Computed values

1. ordered CdS$_{0.5}$Se$_{0.5}$ (P-4m2, tetragonal): DFT-HSE06 calculated smallest direct gap 1.809 eV
2. TiSiC$_{2}$ (P3m1, trigonal), 9 GPa: DFT (LDA) calculated smallest direct gap 1.270 eV
3. ordered Cd$_{0.2}$Hg$_{0.4}$Zn$_{0.4}$Te (Imm2, orthorhombic), uniaxially strained by +2.25% along [100]: DFT-r2SCAN calculated smallest direct gap 0.444 eV
4. SnBaF4 (R-3m): HSE06@PBE calculated smallest direct gap 5.084 eV
5. AlGa$_{2}$Y$_{2}$N$_{5}$ (R-3m, rhombohedral): DFT-PBE calculated smallest direct gap 1.539 eV
6. ordered Ge$_{0.625}$Si$_{0.375}$ (P3m1, trigonal), (0001) in-plane biaxial strain of +1.5%: HSE06@PBE calculated smallest direct gap 0.676 eV
7. MgZnO2 (P3m1), -1% uniaxial strain along [1-100]: HSE06@PBE calculated smallest direct gap 3.447 eV [experiment: MgZnO2 (alloy, P63mc): band gap 4.5 eV (film)]
8. Cd$_{2}$AsI (R3m, rhombohedral): rSCAN (remark: doubtful: the gap is so narrow that the bands may be crossed or inverted) calculated smallest direct gap 0.137 eV
9. GaAl2N3 (P63mc), +3.6% shear strain between [1-100] and [0001]: DFT-HSE06 calculated smallest direct gap 4.282 eV [experiment: GaAl2N3 (alloy, P63mc): band gap 4.87 eV (film, optical transmittance and reflectance)]
10. SnO2 (P3221): RPBE+D3 calculated smallest direct gap 1.884 eV [experiment: SnO2 (P42/mnm): band gap 3.6 eV (300 K, optical)]
11. ordered Cd$_{0.4}$Zn$_{0.6}$Te (R3m, rhombohedral): DFT (LDA) calculated smallest direct gap 0.839 eV [experiment: Cd0.4Zn0.6Te (alloy, zincblende, F-43m): optical gap 1.7 eV (film, direct, thermally evaporated, annealed at 400 C in Ar, UV-VIS-NIR spectroscopy)]
12. GeHf$_{3}$O$_{8}$ (C2, monoclinic): DFT-HSE06 calculated smallest direct gap 6.033 eV
13. ordered In$_{0.75}$Sc$_{0.25}$N (R3m, rhombohedral): DFT-HSE06 calculated smallest direct gap 1.353 eV
14. HfZrPbSrO$_{6}$ (Pm, monoclinic): B3LYP calculated smallest direct gap 5.023 eV
15. InScSe$_{2}$Te (R3m, rhombohedral): B3LYP calculated smallest direct gap 1.823 eV
16. KNbO3 (P4mm): GW (G0W0@PBEsol) calculated smallest direct gap 3.753 eV
17. GaInN2 (P-4m2): HSE06@PBE calculated smallest direct gap 1.333 eV [experiment: In0.5Ga0.5N (alloy, wurtzite, P63mc): band gap 1.75 eV (film, 295 K, optical absorption)]
18. NaLaHfSnO6 (I-4), -0.8% uniaxial strain along [110]: MS2 calculated smallest direct gap 4.484 eV
19. A-type Lu2O3 (P-3m1), +1.5% biaxial strain in the (0001) plane, other dimensions held: HSE06@PBE calculated smallest direct gap 5.609 eV [experiment: unstrained Lu2O3 (cubic, Ia-3): band gap 5.8 eV]
20. Sn$_{3}$ZrS$_{8}$, two-dimensional structure, uniaxial ΔL/L$_{0}$ = -1.5% along the in-plane direction orthogonal to a shortest lattice vector: PBE0@PBE calculated smallest direct gap 2.834 eV
21. ordered Mg$_{0.75}$Cd$_{0.25}$Ge$_{0.5}$Si$_{0.5}$N$_{2}$ (P1, triclinic), lattice fixed to that of Mg$_{3}$ZnGe$_{2}$Si$_{2}$N$_{8}$: DFT-PBE calculated smallest direct gap 2.871 eV
22. Pb3HfZr2Se9 (P3m1): DFT-r2SCAN calculated smallest direct gap 0.636 eV
23. InGaS3 (R3c), +4.5% shear strain between [11-20] and [1-100]: RPBE calculated smallest direct gap 0.403 eV [experiment: unstrained InGaS3 (P61): band gap 2.73 eV (imaging spectroscopic ellipsometry)]
24. MoSeTe (P-6m2, hexagonal): HSE06@PBE calculated smallest direct gap 1.095 eV